Simulation summary

Task: estimate the PBE result for Ag substituting for Pd in Pd (Fm-3m) (1 in 27) (remark: doubtful: the average over energy may be far from the value at the Fermi level itself, and can even change the other way).
Answer: density of electronic states g(E) within roughly 0.4 eV on either side of the Fermi level 1.569 states/eV per atom

Task: estimate the LDA result for a (1 0 0) slab of As2Nb (C2/m, #12) (4.1 Å thick) (remark: doubtful: it includes the strain energy of another functional's geometry).
Answer: specific surface energy 1.4 J m⁻²

Q: What does PBEsol give for a (0 1 0) slab of Ge2PbSn3 (Imm2, #44) (6.7 Å thick)?
A: The mean distance to the closest neighbouring atom is 2.746 angstrom, the height difference between the highest and lowest nuclei in the film is 5.302 angstrom and the closest atom–atom distance is 2.725 angstrom.

Q: What does r2SCAN give for a neutral Ga-on-Te antisite (next to 4 Ga and 2 In) in InGaTe2 (P4/mmm) (32-atom cell)?
A: The average displacement of first-nearest-neighbor atoms away from the defect site is -0.240 angstrom and the largest displacement magnitude among host-lattice atoms is 0.499 angstrom.

Task: estimate the PBEsol result for a (0 1 0) slab of AgIrTe4 (P21/c, #14) (13.2 Å thick).
Answer: electron work function 4.6 eV

Q: What does PBE give for HfTiO4 (P-421m)?
A: The a is 4.755 angstrom, the cell length c is 6.201 angstrom, the mass density is 6.877 g/cm3, the mean distance to the closest neighbouring atom is 1.986 angstrom and the closest atom–atom distance is 1.950 angstrom.
Measurements on HfTiO4 (Pbcn) find a density of 7.21 g/cm³.

Q: What does HSE06 give for AsB6 (R-3m, #166)?
A: The calculated lowest direct bandgap is 3.608 eV.
When AsB6 (R-3m) is measured, the smallest direct gap is 3.46 eV (film, room-temperature spectroscopic ellipsometry).

Task: estimate the LDA (VWN) result for FePbRu2 (Fm-3m, #225).
Answer: calculated band gap Eg 0.0 eV

Q: What does PBE give for a neutral oxygen vacancy (VO) in alpha-cristobalite O2Si (P41212, #92) (24-atom supercell)?
A: The average displacement of first-nearest-neighbor atoms away from the defect site is -0.304 angstrom and the largest displacement magnitude among host-lattice atoms is 0.783 angstrom.

Task: estimate the rev-vdW-DF2 result for MoSeTe (P63mc, #186).
Answer: elastic modulus C13 12.94 GPa, elastic modulus C33 52.19 GPa, elastic modulus C44 19.21 GPa and Poisson's ratio νH in the Hill approximation 0.205

Q: What does r²SCAN+SOC give for a neutral sulfur vacancy (VS) in a sheet of S2W (W-rich case, periodic cell with 36 atoms) (remark: doubtful: it includes the strain energy of another functional's geometry)?
A: The defect formation energy is 1.8 eV.

Q: What does PBE give for Cu4Sc3Y (Im-3m, #229)?
A: The incompressibility is 83 GPa.

Task: estimate the PBEsol result for S4Se2Sn3Te2Ti (Cm, #8).
Answer: calculated band gap Eg 0.0 eV

Q: What does PBE give for orthorhombic PtSi (Pnma)?
A: The density of electronic states g(E) within roughly 0.4 eV on either side of the Fermi level is 0.251 states/eV per atom.

Task: estimate the vdW-DF2 result for a neutral Ru vacancy (next to 8 Ru and 6 Si) in Ru5Si3 (Pbam) (32-atom cell).
Answer: density of electronic states g(E) within roughly 0.4 eV on either side of the Fermi level 0.703 states/eV per atom

Task: estimate the PBE+D3(BJ) result for the (0001) surface of K2O (P-3) (9.1 Å film).
Answer: E_vac − E_CBM 1.3 eV